formula & space group & case & functional & result & measured \\
\hline
GeSi3C3Sn & P3m1 & at 6 GPa & PBEsol & calculated energy gap 0.00 eV & - \\
pretulite (scandium phosphate) & - & - & PBEsol & unit-cell edge length a 6.585 Å; c-axis lattice parameter 5.787 Å; ρ$_{calc}$ 3.704 g cm⁻³; mean distance to the closest neighbouring atom 1.646 Å; distance from phosphorus to the closest atom in its first coordination shell 1.545 Å; maximum distance from P to its first-shell neighbors 1.545 Å & a = 6.589, c = 5.806 Å (diffraction), density = 3.7 g/cm³ (tetragonal) \\